First-principles data

r²SCAN run on 40% GaP-alloyed GaAs:Be (N_Be = 10^17.9 cm⁻³, T_growth = 600 °C, anion share = 0.4) finished: log10 of the free hole concentration p in cm⁻³ = 17.83, supersaturation (μ − μ_sat) = -0.720 eV
PBE run on cubic VCo3 (Pm-3m, cubic) finished: E_f = -0.2 eV atom⁻¹
r²SCAN run on orthorhombic LaMgAlS4 (Ama2, orthorhombic) finished: total magnetic moment per atom = 0.0 μB per atom
LDA run on orthorhombic Zr2AlGe (Amm2, orthorhombic) finished: total magnetic moment per atom = 0.0 μB per atom
an estimate of Eu²⁺'s light (r²SCAN+U ΔSCF and a learned potential's force constants) run on monoclinic KBa2Br5 (P2_1/c, monoclinic) finished: estimated Eu²⁺ Stokes shift = 0.15 eV, estimated FWHM of the Eu²⁺ emission band at 300 K = 149 meV
PET-MAD, on structures that it relaxed and DFT didn't run on (0001)-oriented rhombohedral Co2PtCu surface (R-3m, rhombohedral) (remark: on (0001), nearest to Pt) finished: CH4 dissociation final-state energy EFS (adjacent fragments, ML potential energies and geometries) = 0.18 eV
optB86b-vdW run on 3R-NbSe2 (R3m) finished: E_f = -0.9 eV atom⁻¹
r²SCAN run on orthorhombic Ba2ScGaO5 (Imma, orthorhombic) finished: density = 5.67 g cm⁻³, atomisation energy per atom = 5.83 eV atom⁻¹
r²SCAN run on (110)-oriented cubic ReAl12 surface (Im-3, cubic) finished: specific surface energy = 1.2 J/m²
optB86b-vdW run on (110)-oriented alpha-PbO2 surface finished: specific surface energy = 0.9 J/m²
PBEsol run on Si defect model 109115 (atoms added: 1 B and 1 H, atoms removed: 3 Si) finished: E − E_start = -0.38 eV
the learned potential PET-OMat (on structures that it relaxed and DFT didn't) run on rhombohedral PbUO4 (R-3m, rhombohedral), ion: O, by: vacancy finished: oxygen vacancy migration energy Em (machine-learning interatomic potential) = 0.03 eV, ML-potential V_O diffusion barrier E_mig for transport in all three directions = 2.19 eV